{"compound": "Ta3Cr3Ge2", "space_group": "R32", "method": "PET-OMat-S (machine-learned potential)", "atomic volume [A^3/atom]": 15}
{"compound": "La4Cu4O4SSe3", "space_group": "P4mm, tetragonal", "system": "-0.8% uniaxial strain along [110]", "method": "DFT-r2SCAN", "atomic volume [A^3/atom]": 18}
{"compound": "Y6As5S", "space_group": "C2/m, monoclinic", "system": "+1% biaxial strain in the (001) plane", "method": "DFT-PBEsol", "atomic volume [A^3/atom]": 23}
{"compound": "Ta2TiSi3C6", "space_group": "P3m1, trigonal", "system": "+2% biaxial strain in the (11-20) plane", "method": "DFT-HSE06", "atomic volume [A^3/atom]": 12}
{"compound": "Ag2Au3In", "space_group": "C2", "method": "DFT-r2SCAN", "atomic volume [A^3/atom]": 18}
{"compound": "alpha-TiAu", "system": "+3% biaxial strain in the (110) plane", "method": "DFT-r2SCAN", "atomic volume [A^3/atom]": 18, "expt.": "unstrained TiAu (Pm-3m): volume = 17.23 Å³/atom (diffraction)"}
{"compound": "Cs2Rb2TeSe", "space_group": "C2/c, monoclinic", "system": "Imm2 order", "method": "DFT-r2SCAN", "atomic volume [A^3/atom]": 51}
{"compound": "Si7C", "space_group": "Pm, monoclinic", "system": "+2% biaxial strain in the (100) plane", "method": "MACE-MPA-0 (machine-learned potential)", "atomic volume [A^3/atom]": 18}
{"compound": "SnGe5", "space_group": "P21/m, monoclinic", "system": "+0.5% biaxial strain in the (001) plane", "method": "MACE-MPA-0 (machine-learned potential)", "atomic volume [A^3/atom]": 25}
{"compound": "In5PAs4", "space_group": "I4/mmm, tetragonal", "method": "GFN1-xTB (tight binding)", "atomic volume [A^3/atom]": 19}
{"compound": "Ru2IrCo3Ni2", "space_group": "Pmmm, orthorhombic", "system": "-1.5% biaxial strain in the (001) plane", "method": "PET-OMat-S (machine-learned potential)", "atomic volume [A^3/atom]": 12}
{"compound": "NbZrSTe3", "space_group": "P3m1", "method": "r2SCAN+rVV10", "atomic volume [A^3/atom]": 27}
{"compound": "AuZnInSe3", "space_group": "Cm, monoclinic", "system": "P1 order with 57% unlike pairs", "method": "DFT-PBEsol", "atomic volume [A^3/atom]": 25}
{"compound": "Ga3PAs2", "space_group": "I-4m2, tetragonal", "method": "PET-OMat-S (machine-learned potential)", "atomic volume [A^3/atom]": 23}
{"compound": "Mn2GeI6", "space_group": "C2/m, monoclinic", "method": "r2SCAN+rVV10", "atomic volume [A^3/atom]": 34}
{"compound": "MgCd2SSe2", "space_group": "Cm, monoclinic", "method": "DFT-PBEsol", "atomic volume [A^3/atom]": 26}
{"compound": "B2 indium monotelluride", "system": "at 1.5 GPa", "method": "DFT-PBEsol", "atomic volume [A^3/atom]": 26, "expt.": "InTe (Fm-3m) at ambient pressure: volume = 29.22 Å³/atom (diffraction)"}
{"compound": "RuRhCo2Al4", "space_group": "I4/mmm, tetragonal", "system": "+1.5% biaxial strain in the (001) plane", "method": "DFT-r2SCAN", "atomic volume [A^3/atom]": 13}
{"compound": "Sc4Li3Zn", "space_group": "P4/mmm, tetragonal", "method": "DFT-r2SCAN", "atomic volume [A^3/atom]": 21}
{"compound": "chromium(III) selenide", "space_group": "P-31c, trigonal", "method": "DFT-r2SCAN", "atomic volume [A^3/atom]": 20, "expt.": "Cr2Se3 (R-3): volume = 19.49 Å³/atom (diffraction)"}
{"compound": "ScInN2", "space_group": "Cm, monoclinic", "method": "DFT-r2SCAN", "atomic volume [A^3/atom]": 12}
{"compound": "carbon dioxide", "space_group": "P42/mnm, tetragonal", "method": "DFT (LDA)", "atomic volume [A^3/atom]": 12, "expt.": "CO2 (Pa-3): volume = 14.82 Å³/atom (150 K, diffraction)"}
{"compound": "LiNbO3-type zinc metagermanate", "system": "-1.6% biaxial strain in the (11-20) plane", "method": "DFT-r2SCAN", "atomic volume [A^3/atom]": 9}
{"compound": "InSnSb", "space_group": "R3m, rhombohedral", "method": "DFT-PBEsol", "atomic volume [A^3/atom]": 29}
{"compound": "Pb2CdS3", "space_group": "Immm, orthorhombic", "method": "DFT (LDA)", "atomic volume [A^3/atom]": 23}
{"compound": "HfTi3Sn2", "space_group": "P-3m1, trigonal", "system": "P-3m1 order with 57% unlike pairs", "method": "DFT-r2SCAN", "atomic volume [A^3/atom]": 19}
{"compound": "Mg2AsP7", "space_group": "P1", "system": "-3% uniaxial strain along [001]", "method": "DFT-r2SCAN", "atomic volume [A^3/atom]": 20}
{"compound": "Na2Li2TiS2O2", "space_group": "C2/m, monoclinic", "system": "at 12 GPa", "method": "PET-OMat-S (machine-learned potential)", "atomic volume [A^3/atom]": 12}
{"compound": "Hf3Pb2", "space_group": "P4/mbm, tetragonal", "method": "SevenNet-l3i5 (machine-learned potential)", "atomic volume [A^3/atom]": 23}
{"compound": "Zr3AlS", "space_group": "Cmcm", "method": "DFT-PBEsol", "atomic volume [A^3/atom]": 20}
{"compound": "C3H6N8O", "space_group": "P21/c, monoclinic", "system": "at 4 GPa", "method": "PET-OMat-S+D3(BJ) (machine-learned potential)", "atomic volume [A^3/atom]": 8, "expt.": "C3H6N8O (P21/c) at ambient pressure: volume = 9.62 Å³/atom (116 K, diffraction)"}
{"compound": "Fe2Ni3Cu", "space_group": "P4/mmm, tetragonal", "system": "-0.75% biaxial strain in the (110) plane", "method": "SevenNet-0 (machine-learned potential)", "atomic volume [A^3/atom]": 11}